First-principles data

formula; space group; system; functional; remark; result; experimental value
tetragonal Cu5Li4; I4/mmm; -; r²SCAN; doubtful; density of states within about 0.2 eV of the Fermi level 0.325 states/eV per atom; -
trigonal MgSnZnSe3; P3m1; -; HSE; doubtful: it includes the strain energy of another functional's geometry; formation energy -0.7 eV/atom; -
NaLiWO4; I-4; -; PET-OMat-S (machine-learned potential); without LO-TO splitting; highest zone-center phonon 879 cm-1; -
V3NiN; Pm-3m; -; GGA-PBEsol; -; lowest optical phonon at the zone centre (negative if imaginary) 152.0 cm⁻¹; -
orthorhombic Ti2Cl3Br3; Amm2; under biaxial strain of +3% in the (010) plane, other dimensions fixed; rev-vdW-DF2; -; "onset of strong absorption (10 per μm) 1.019 eV; reflectance at 589 nm 15.52 %; refractive index at 589 nm 2.259; extinction coefficient at 589 nm 0.274; refractive index at 193 nm 1.608; extinction coefficient at 193 nm 1.034"; -
monoclinic iron vanadate; C2/m; -; GGA-PBEsol; not the ground state; "density of states within about 0.4 eV of the Fermi level 0.493 states/eV per atom; spin polarisation near the Fermi level -63.83 %; largest spin moment on one atom 2.963 μB"; FeVO4 (P-1): ordered moment = 4.51 μB (for Fe, the largest of three sites, along the ellipse's major axis, at 2 K, by neutron diffraction)
Fe2Co4Si3Ge; Pmm2; -1% uniaxial strain along [001]; GGA-PBEsol; -; "longest distance from Si to its first shell of neighbours 2.551 Å; mean transverse strain 0.258 %"; -
cubic PuRh3; Pm-3m; under biaxial strain of +3.6% in the (111) plane, other dimensions fixed; PET-OMat-S (machine-learned potential); -; "energy relative to the unstrained cell 49.62 meV/atom; mean in-plane stress, positive in tension 13.14 GPa"; -